Computed values

rhombohedral tin sesquioxide (Sn$_2$O$_3$) (R$\bar{3}$) | r²SCAN+rVV10 | pressure derivative of the highest mode frequency 5.0 cm-1/GPa | Grüneisen parameter of the highest-frequency mode 0.18 | lowest Grüneisen parameter among modes from 50 cm-1 upward -0.2 | B 24 GPa
tetragonal nickel gallate (NiGa$_2$O$_4$) (P4$_1$22) | r²SCAN+U | pressure derivative of the highest mode frequency 5.1 cm-1/GPa | Grüneisen parameter of the highest-frequency mode 1.49 | lowest Grüneisen parameter among modes from 50 cm-1 upward 0.1 | B 213 GPa
orthorhombic Ti$_3$B$_4$ (Immm) | r²SCAN | pressure derivative of the highest mode frequency 4.8 cm-1/GPa | Grüneisen parameter of the highest-frequency mode 1.34 | lowest Grüneisen parameter among modes from 50 cm-1 upward 1.0 | B 231 GPa
Cu2C3S3 (P-1) | r²SCAN | pressure derivative of the highest mode frequency 5.2 cm-1/GPa | Grüneisen parameter of the highest-frequency mode 0.16 | lowest Grüneisen parameter among modes from 50 cm-1 upward -0.6 | B 46 GPa
brown phase BaNd$_2$CuO$_5$ | r²SCAN | pressure derivative of the highest mode frequency 5.9 cm-1/GPa | Grüneisen parameter of the highest-frequency mode 1.21 | lowest Grüneisen parameter among modes from 50 cm-1 upward 0.77 | B 134 GPa
baddeleyite-type titanium dioxide | r²SCAN | pressure derivative of the highest mode frequency 3.6 cm-1/GPa | Grüneisen parameter of the highest-frequency mode 0.79 | B 177 GPa [lab value: bulk modulus = 290 GPa (powder, high-pressure X-ray diffraction)]
Ta2Te3 (C2/m) | r²SCAN+rVV10 | pressure derivative of the highest mode frequency 1.9 cm-1/GPa | Grüneisen parameter of the highest-frequency mode 0.30 | lowest Grüneisen parameter among modes from 50 cm-1 upward 0.2 | B 35 GPa
orthorhombic CoTe2 (Pnnm) | r²SCAN | pressure derivative of the highest mode frequency 5.2 cm-1/GPa | Grüneisen parameter of the highest-frequency mode 1.78 | lowest Grüneisen parameter among modes from 50 cm-1 upward 0.7 | B 74 GPa
monoclinic Lu$_2$GeO$_5$ (P2$_1$/c) | r²SCAN | pressure derivative of the highest mode frequency 3.8 cm-1/GPa | Grüneisen parameter of the highest-frequency mode 0.56 | B 126 GPa
orthorhombic Y$_3$Co$_2$Ge$_3$ (Cmcm) | r²SCAN | pressure derivative of the highest mode frequency 3.5 cm-1/GPa | Grüneisen parameter of the highest-frequency mode 1.30 | lowest Grüneisen parameter among modes from 50 cm-1 upward 1.1 | B 97 GPa
tetragonal CeScSb (I4/mmm) | r²SCAN+rVV10 | pressure derivative of the highest mode frequency 6.2 cm-1/GPa | Grüneisen parameter of the highest-frequency mode 1.69 | lowest Grüneisen parameter among modes from 50 cm-1 upward 1.0 | B 64 GPa
orthorhombic MgVO$_3$ (Cmcm) | r²SCAN+U | pressure derivative of the highest mode frequency 6.8 cm-1/GPa | Grüneisen parameter of the highest-frequency mode 0.82 | lowest Grüneisen parameter among modes from 50 cm-1 upward -6.6 | B 120 GPa
Zr4CoP (P4/mcc) | r²SCAN | pressure derivative of the highest mode frequency 4.3 cm-1/GPa | Grüneisen parameter of the highest-frequency mode 1.84 | lowest Grüneisen parameter among modes from 50 cm-1 upward 0.2 | B 128 GPa
Na2Mn(SO4)2·2H2O (P21/c) | r²SCAN+U | pressure derivative of the highest mode frequency -23.4 cm-1/GPa | Grüneisen parameter of the highest-frequency mode -0.31 | lowest Grüneisen parameter among modes from 50 cm-1 upward -0.37 | B 44 GPa
tetragonal In$_3$AlSb$_4$ (I$\bar{4}$2m) | r²SCAN+rVV10 | pressure derivative of the highest mode frequency 8.9 cm-1/GPa | Grüneisen parameter of the highest-frequency mode 1.42 | lowest Grüneisen parameter among modes from 50 cm-1 upward -0.6 | B 49 GPa
monoclinic CuMgGe$_2$O$_6$ (C2/c) | r²SCAN | pressure derivative of the highest mode frequency 5.4 cm-1/GPa | Grüneisen parameter of the highest-frequency mode 0.63 | B 96 GPa
columbite nickel niobate | r²SCAN+U | pressure derivative of the highest mode frequency 3.3 cm-1/GPa | Grüneisen parameter of the highest-frequency mode 0.63 | lowest Grüneisen parameter among modes from 50 cm-1 upward -0.54 | B 166 GPa
orthorhombic SrAg$_2$ (Imma) | r²SCAN | pressure derivative of the highest mode frequency 5.6 cm-1/GPa | Grüneisen parameter of the highest-frequency mode 1.90 | lowest Grüneisen parameter among modes from 50 cm-1 upward 0.4 | B 45 GPa
cubic W$_3$Mo (Fm$\bar{3}$m) | r²SCAN | pressure derivative of the highest mode frequency 1.2 cm-1/GPa | Grüneisen parameter of the highest-frequency mode 1.68 | lowest Grüneisen parameter among modes from 50 cm-1 upward 1.68 | B 308 GPa
pyrite-type magnesium ditelluride (Pa$\bar{3}$) | r²SCAN+rVV10 | pressure derivative of the highest mode frequency 9.5 cm-1/GPa | Grüneisen parameter of the highest-frequency mode 1.85 | lowest Grüneisen parameter among modes from 50 cm-1 upward 0.3 | B 44 GPa
3R-silver nickelate (R$\bar{3}$m) | r²SCAN+U | pressure derivative of the highest mode frequency 5.6 cm-1/GPa | Grüneisen parameter of the highest-frequency mode 1.40 | lowest Grüneisen parameter among modes from 50 cm-1 upward -0.5 | B 147 GPa
CrPSe4 (C2/m) | r²SCAN+rVV10 | pressure derivative of the highest mode frequency 1.7 cm-1/GPa | Grüneisen parameter of the highest-frequency mode 0.09 | lowest Grüneisen parameter among modes from 50 cm-1 upward 0.05 | B 25 GPa
α-germanium selenide | r²SCAN+rVV10 | pressure derivative of the highest mode frequency -1.4 cm-1/GPa | Grüneisen parameter of the highest-frequency mode -0.16 | lowest Grüneisen parameter among modes from 50 cm-1 upward -0.68 | B 26 GPa [lab value: bulk modulus = 37.9 GPa]
cubic Ti$_7$WN$_8$ (Fm$\bar{3}$m) | r²SCAN (remark: In frozen waves, with the same functional and other k-points, the mode nearest to the one at 18i cm⁻¹ lies at 48i, so that frequency is doubtful) | pressure derivative of the highest mode frequency 3.5 cm-1/GPa | Grüneisen parameter of the highest-frequency mode 1.77 | lowest Grüneisen parameter among modes from 50 cm-1 upward 1.33 | B 307 GPa